DFT results

compound, symmetry, case, functional, remark, ΔEf [eV atom⁻¹], experiment
CaTa2O6, C2/m, -, DFT-LDA, doubtful: it includes the strain energy of another functional's geometry, -3.31, -
SrVF6, R-3m, -, WC, doubtful: it includes the strain energy of another functional's geometry, -3.22, -
MgCdHgTe3, P-4m2, -, DFT (PBEsol), -, -0.44, -
SnHfO3, R3m, input structure in space group R3m, RPA@r²SCAN, -, -2.70, -
B3AlPSb3, R3m, -, PET-OMAD-S (machine-learned potential), -, 0.34, -
Mo2AlRh, Pmm2, -, AM05, -, -0.17, -
HfNb3CN3, Pm-3m, -, BEEF-vdW, -, -1.04, -
TiHfGa6, P4/mmm, -, MS2, -, -0.41, -
Ba2BiNbO6, C2/m, -, DFT (PBEsol), -, -2.60, -
Ru2B, Pnnm, -, r2SCAN meta-GGA, -, -0.01, -
LiScAuGa, F-43m, -, PET-OMat-S (machine-learned potential), -, -0.64, -
lutetium tantalate, Cmc21, -, HSE06 hybrid DFT, -, -3.30, -
MoPAs, Cmc21, -, vdW-DF3-opt2, doubtful: it includes the strain energy of another functional's geometry, -0.43, -
SrZnSi, I41md, -, DFT-LDA, doubtful: it includes the strain energy of another functional's geometry, -0.40, -
CsKC8N6, Cm, -, DFT-LDA, doubtful: it includes the strain energy of another functional's geometry, 0.11, -
ZrNbSe4, P2/m, -, DFT-LDA, doubtful: it includes the strain energy of another functional's geometry, -1.06, -
Pd4AuSn, C2, -, r²SCAN+SOC, -, -0.33, -
Sc8Si3C3, C2, -, r2SCAN meta-GGA, -, -0.62, -
TiTaW2Mo4, P4/mmm, -, HSE06 hybrid DFT, doubtful: it includes the strain energy of another functional's geometry, -0.13, -
LaCuGa, C2/m, -, DFT (PBEsol), -, -0.44, -
BAl4As4Sb, I-4m2, -, MS-PBEl, -, -0.22, -
LiAgIn2Se4, I-4, -, DFT-LDA, doubtful: it includes the strain energy of another functional's geometry, -0.58, -
orthorhombic CaZrO3, Pnma, -, optB88-vdW, doubtful: it includes the strain energy of another functional's geometry, -3.80, "formation enthalpy -1767 kJ/mol (298 K, Kubaschewski's thermochemical tables)"
CdZnSe2, Pmc21, -, r²SCAN+SOC, -, -0.79, -
TaNb2N, Cmmm, -, RPA@r²SCAN, -, -0.59, -
HfTi3P2, I4mm, -, r2SCAN meta-GGA, -, -1.17, -
ZrNbMo, I4mm, -, RPA@r²SCAN, -, -0.01, -
HfSnS2, R-3m, -, SOGGA, -, -1.15, -
TaTi4Al5, P4/mmm, -, r²SCAN+rVV10, doubtful: it includes the strain energy of another functional's geometry, -0.42, -
MgSrZn2O4, I-42m, -, DFT (PBEsol), -, -2.04, -
SrRu2Si2, I4/mmm, -, OFR2, -, -0.67, -
TiNbW2N4, Amm2, -, HSE06 hybrid DFT, -, -0.92, -